{"compound": "Bi₂TiAgTe₄", "space_group": "P2/m", "system": "at 2 GPa", "method": "r2SCAN meta-GGA", "remark": "doubtful", "density of electronic states g(E) within roughly 0.2 eV on either side of the Fermi level [states/eV per atom]": 0.569}
{"compound": "TiSe", "space_group": "Pnma", "system": "-3.6% biaxial strain in the (001) plane, other dimensions held", "method": "GAM", "density of electronic states g(E) within roughly 0.2 eV on either side of the Fermi level [states/eV per atom]": 0.475, "ΔE vs. the undeformed cell [meV/atom]": 35.95, "avg. in-plane stress (+ = tension) [GPa]": -8.761}
{"compound": "TaW6Ti", "space_group": "P4/mmm", "method": "DFT-LDA", "density of electronic states g(E) within roughly 0.2 eV on either side of the Fermi level [states/eV per atom]": 0.549}
{"compound": "ZrNbI6", "space_group": "P-31m", "system": "on the lattice of ZrVI6", "method": "rev-vdW-DF2", "remark": "doubtful: a missing or small moment may come from starting with too little spin, or none", "density of electronic states g(E) within roughly 0.2 eV on either side of the Fermi level [states/eV per atom]": 1.094}
{"compound": "MnTaTi₂", "space_group": "I4/mmm", "method": "r2SCAN meta-GGA", "density of electronic states g(E) within roughly 0.2 eV on either side of the Fermi level [states/eV per atom]": 1.120}
{"compound": "FeMnCeGe₂", "space_group": "I4̄m2", "method": "r2SCAN+SOC", "density of electronic states g(E) within roughly 0.2 eV on either side of the Fermi level [states/eV per atom]": 0.948, "maximum spin magnetic moment on a single atom [μB]": 3.148, "maximum absolute local orbital moment [μB]": 0.093}
{"compound": "Hf4MnPd3", "space_group": "P4/mmm", "system": "on the lattice of Ti4MnPd3", "method": "DFT (PBEsol)", "density of electronic states g(E) within roughly 0.2 eV on either side of the Fermi level [states/eV per atom]": 0.703, "VRH-averaged elastic modulus E [GPa]": 194.7, "elastic stiffness constant C11 [GPa]": 387.7, "elastic stiffness constant C12 [GPa]": 205.3, "elastic stiffness constant C13 [GPa]": 294.1, "elastic stiffness constant C33 [GPa]": 377.8}
{"compound": "SnAlAu₂Ba", "space_group": "P4/nmm", "method": "HSE06 hybrid DFT", "density of electronic states g(E) within roughly 0.2 eV on either side of the Fermi level [states/eV per atom]": 0.378}
{"compound": "In4AsSb3", "space_group": "I222", "method": "MS-B86bl", "density of electronic states g(E) within roughly 0.2 eV on either side of the Fermi level [states/eV per atom]": 0.403}
{"compound": "AgPt", "space_group": "R3̄m", "system": "+0.5% biaxial strain in the (0001) plane", "method": "MS1", "density of electronic states g(E) within roughly 0.2 eV on either side of the Fermi level [states/eV per atom]": 0.736, "average band velocity magnitude at E_F [10⁵ m/s]": 4.933, "ΔE vs. the undeformed cell [meV/atom]": 0.851, "avg. in-plane stress (+ = tension) [GPa]": 1.700}
{"compound": "PbSiAs₂", "space_group": "I4̄2d", "method": "mBEEF", "density of electronic states g(E) within roughly 0.2 eV on either side of the Fermi level [states/eV per atom]": 0.030}
{"compound": "Cu₄AgRu₂", "space_group": "R3m", "method": "r2SCAN meta-GGA", "density of electronic states g(E) within roughly 0.2 eV on either side of the Fermi level [states/eV per atom]": 0.798}
{"compound": "Cu₂USi₂", "space_group": "I4/mmm", "method": "PBEsol+SOC", "density of electronic states g(E) within roughly 0.2 eV on either side of the Fermi level [states/eV per atom]": 1.404, "maximum spin magnetic moment on a single atom [μB]": 1.712, "maximum absolute local orbital moment [μB]": 2.115, "observed": "ordered moment 2 μB (for U, neutron powder diffraction)"}
{"compound": "ordered HgSe₀.₂₅S₀.₇₅", "space_group": "Cmmm", "method": "mTASK", "density of electronic states g(E) within roughly 0.2 eV on either side of the Fermi level [states/eV per atom]": 0.416}
{"compound": "InVNbC", "space_group": "P3̄m1", "method": "HSE06 hybrid DFT", "density of electronic states g(E) within roughly 0.2 eV on either side of the Fermi level [states/eV per atom]": 0.433, "G_Hill [GPa]": 110.0, "VRH-averaged elastic modulus E [GPa]": 269.7, "elastic stiffness constant C11 [GPa]": 311.5, "elastic stiffness constant C12 [GPa]": 87.24, "elastic stiffness constant C13 [GPa]": 97.11}
{"compound": "TaRhAl5", "space_group": "P4/mmm", "method": "AM05", "density of electronic states g(E) within roughly 0.2 eV on either side of the Fermi level [states/eV per atom]": 0.459}